Task: estimate the optB88-vdW result for TiRu (Pm-3m) (in the unit cell of VRu).
Answer: density of states N(E) averaged over approximately EF ± 0.2 eV 0.265 states/eV per atom and mean Fermi velocity ⟨vF⟩ 7.642 10⁵ m/s

Q: What does LDA give for CSiGe2 (P-4m2)?
A: The density of states N(E) averaged over approximately EF ± 0.2 eV is 0.067 states/eV per atom.

Q: What does GGA-PBEsol give for TiWN2 (P-6m2)?
A: The density of states N(E) averaged over approximately EF ± 0.2 eV is 0.222 states/eV per atom, the mean Fermi velocity ⟨vF⟩ is 2.398 10⁵ m/s, the Drude ħω_p (rms average over x, y and z) is 1.945 eV, the in-plane Drude plasma frequency is 2.210 eV, the product of resistivity and electron mean free path, averaged over directions is 34.90 10⁻¹⁶ Ω m² and the in-plane ρ0 × λ (⊥ c) is 27.65 10⁻¹⁶ Ω m².

Task: estimate the r²SCAN result for C15 ZrZn2 (uniaxially strained by -2% along [001]).
Answer: density of states N(E) averaged over approximately EF ± 0.2 eV 1.193 states/eV per atom, energy difference ΔE with respect to the unstrained lattice 3.171 meV/atom and uniaxial normal stress (compression negative) -3.075 GPa

Task: estimate the GGA-PBEsol result for WSi (Pm-3m).
Answer: density of states N(E) averaged over approximately EF ± 0.2 eV 1.083 states/eV per atom, mean Fermi velocity ⟨vF⟩ 4.761 10⁵ m/s, Drude ħω_p (rms average over x, y and z) 8.159 eV and product of resistivity and electron mean free path, averaged over directions 4.390 10⁻¹⁶ Ω m²

Task: estimate the GGA-PBEsol result for PtCu3 (Pm-3m) (at 6 GPa) (remark: doubtful).
Answer: density of states N(E) averaged over approximately EF ± 0.2 eV 0.475 states/eV per atom and mean Fermi velocity ⟨vF⟩ 5.092 10⁵ m/s

Q: What does GGA-PBE give for niobium tin carbide MAX phase?
A: The density of states N(E) averaged over approximately EF ± 0.2 eV is 0.438 states/eV per atom.

Task: estimate the RPBE result for body-centered cubic niobium (at 5 GPa).
Answer: density of states N(E) averaged over approximately EF ± 0.2 eV 1.426 states/eV per atom and mean Fermi velocity ⟨vF⟩ 5.917 10⁵ m/s

Q: What does GGA-PBE give for W2Al3 (I4/mmm)?
A: The density of states N(E) averaged over approximately EF ± 0.2 eV is 0.505 states/eV per atom.

When ZrN (Fm-3m) is measured, the plasma energy is 7.66 eV (film, 295 K, Drude-Lorentz fit to published optical spectra).
Q: What does r²SCAN give for rocksalt zirconium nitride (Fm-3m) (uniaxially strained by +1% along [110])?
A: The density of states N(E) averaged over approximately EF ± 0.2 eV is 0.326 states/eV per atom, the mean Fermi velocity ⟨vF⟩ is 10.36 10⁵ m/s, the Drude ħω_p (rms average over x, y and z) is 8.847 eV, the product of resistivity and electron mean free path, averaged over directions is 6.737 10⁻¹⁶ Ω m², the energy difference ΔE with respect to the unstrained lattice is 1.203 meV/atom and the uniaxial normal stress (compression negative) is 3.310 GPa.

Q: What does GGA-PBE give for TaMoN (P3m1) (on the lattice of HfMoN)?
A: The density of states N(E) averaged over approximately EF ± 0.2 eV is 0.676 states/eV per atom and the mean Fermi velocity ⟨vF⟩ is 5.033 10⁵ m/s.

Task: estimate the r2SCAN+SOC result for Cu3Au-type Pt3Sn ((001) plane strained biaxially by +2%).
Answer: density of states N(E) averaged over approximately EF ± 0.2 eV 0.277 states/eV per atom, mean Fermi velocity ⟨vF⟩ 2.912 10⁵ m/s, energy difference ΔE with respect to the unstrained lattice 9.241 meV/atom and direction-averaged in-plane stress σip (positive for tension) 4.382 GPa